DFT results

monoclinic NiLi4GeO6 (C2, monoclinic); HSE06 hybrid DFT; calculated direct band gap: 3.56 eV; calculated fundamental gap including spin–orbit effects: 3.18 eV
monoclinic CrF4 (C2/c, monoclinic); HSE06 hybrid DFT; calculated direct band gap: 3.30 eV
tetragonal PuAuK2O6 (I4/mmm, tetragonal); HSE06 hybrid DFT; calculated direct band gap: 1.92 eV
Li2LaBiSe4 (P2/m); HSE06 hybrid DFT; calculated direct band gap: 2.57 eV; calculated fundamental gap including spin–orbit effects: 1.50 eV; calculated spin-orbit-corrected direct band-gap energy: 1.99 eV
triclinic C11H17Br2N3Zn (P-1, triclinic); HSE06 hybrid DFT; calculated direct band gap: 3.59 eV; calculated fundamental gap including spin–orbit effects: 3.50 eV
C5H5CuN3O5 (Pnma); r²SCAN+rVV10; calculated direct band gap: 1.65 eV
monoclinic NpPa2K3N6 (C2/m, monoclinic); HSE06 hybrid DFT; calculated direct band gap: 2.79 eV
monoclinic CuCaGe2O6 (P2_1/c, monoclinic); HSE06 hybrid DFT; calculated direct band gap: 4.18 eV
cubic NbFr2Cl6 (Fm-3m, cubic); HSE06 hybrid DFT; calculated direct band gap: 1.70 eV
TbTmS2Cl2 (Pmm2); r²SCAN+rVV10 (remark: 4f levels left out); calculated direct band gap: 3.17 eV
orthorhombic SrGa3CmO7 (Cmm2, orthorhombic); r2SCAN meta-GGA; calculated direct band gap: 3.32 eV
monoclinic ReK2Rb3O6 (C2/m, monoclinic); HSE06 hybrid DFT; calculated direct band gap: 3.77 eV; calculated fundamental gap including spin–orbit effects: 3.68 eV; calculated spin-orbit-corrected direct band-gap energy: 3.70 eV
orthorhombic MgGe2Te3 (Immm, orthorhombic); HSE06 hybrid DFT; calculated direct band gap: 0.99 eV; calculated fundamental gap including spin–orbit effects: 0.38 eV; calculated spin-orbit-corrected direct band-gap energy: 0.92 eV
trigonal Au6Rb3CsS5 (P31m, trigonal); HSE06 hybrid DFT; calculated direct band gap: 3.09 eV; calculated fundamental gap including spin–orbit effects: 2.85 eV; calculated spin-orbit-corrected direct band-gap energy: 2.99 eV
monoclinic In2TmLiCl6 (P2_1/c, monoclinic); HSE06 hybrid DFT (remark: 4f levels left out); calculated direct band gap: 4.32 eV
tetragonal Ra2IBrF2 (P4mm, tetragonal); r²SCAN+rVV10; calculated direct band gap: 5.01 eV; calculated fundamental gap including spin–orbit effects: 4.68 eV
trigonal PaHgBaCl6 (P-31c, trigonal); r²SCAN+rVV10; calculated direct band gap: 1.30 eV; calculated fundamental gap including spin–orbit effects: 1.01 eV
orthorhombic Ca3Li2Cl8 (Cmce, orthorhombic); HSE06 hybrid DFT; calculated direct band gap: 6.94 eV; calculated fundamental gap including spin–orbit effects: 6.94 eV
AgIn5Se8 (P-42m); HSE06 hybrid DFT; calculated direct band gap: 1.25 eV; calculated fundamental gap including spin–orbit effects: 1.18 eV [experiment: band gap 1.1 eV (polycrystal, UV-vis absorption edge)]
rhombohedral PbLiSeI (R3m, rhombohedral); HSE06 hybrid DFT; calculated direct band gap: 2.44 eV; calculated fundamental gap including spin–orbit effects: 1.76 eV; calculated spin-orbit-corrected direct band-gap energy: 1.76 eV
LaSb3O9 (Cmcm); HSE06 hybrid DFT; calculated direct band gap: 3.51 eV; calculated fundamental gap including spin–orbit effects: 3.52 eV; calculated spin-orbit-corrected direct band-gap energy: 3.52 eV
Na2CdOTe (P4/mmm); HSE06 hybrid DFT; calculated direct band gap: 0.53 eV; calculated fundamental gap including spin–orbit effects: 0.43 eV; calculated spin-orbit-corrected direct band-gap energy: 0.49 eV
Rb3Pb2PuS6 (C2/m); r²SCAN+rVV10; calculated direct band gap: 0.36 eV; calculated fundamental gap including spin–orbit effects: 0.33 eV
TlMgBr2Cl (P4/mmm); HSE06 hybrid DFT; calculated direct band gap: 4.41 eV; calculated fundamental gap including spin–orbit effects: 4.00 eV; calculated spin-orbit-corrected direct band-gap energy: 4.05 eV
trigonal VSnMnCl6 (P-31c, trigonal); r²SCAN+U+rVV10; calculated direct band gap: 2.56 eV; calculated fundamental gap including spin–orbit effects: 2.35 eV
trigonal CaSbAsO6 (P-31c, trigonal); HSE06 hybrid DFT; calculated direct band gap: 5.23 eV; calculated fundamental gap including spin–orbit effects: 5.10 eV; calculated spin-orbit-corrected direct band-gap energy: 5.22 eV
monoclinic W2ZnBa3O9 (C2, monoclinic); r²SCAN+U; calculated direct band gap: 0.99 eV; calculated fundamental gap including spin–orbit effects: 0.94 eV
trigonal Hf2NpBa3O9 (P-3m1, trigonal); HSE06 hybrid DFT; calculated direct band gap: 3.73 eV
triclinic C14H15Cl2N3Zn (P-1, triclinic); r²SCAN+rVV10; calculated direct band gap: 1.43 eV
PbAl2(SeO3)4 (P1); HSE06 hybrid DFT; calculated direct band gap: 5.34 eV; calculated fundamental gap including spin–orbit effects: 4.82 eV; calculated spin-orbit-corrected direct band-gap energy: 4.87 eV
orthorhombic KAlB4H16 (Fddd, orthorhombic); HSE06 hybrid DFT; calculated direct band gap: 8.00 eV; calculated fundamental gap including spin–orbit effects: 7.96 eV
orthorhombic GaZnKF6 (Imma, orthorhombic); HSE06 hybrid DFT; calculated direct band gap: 6.33 eV; calculated fundamental gap including spin–orbit effects: 6.32 eV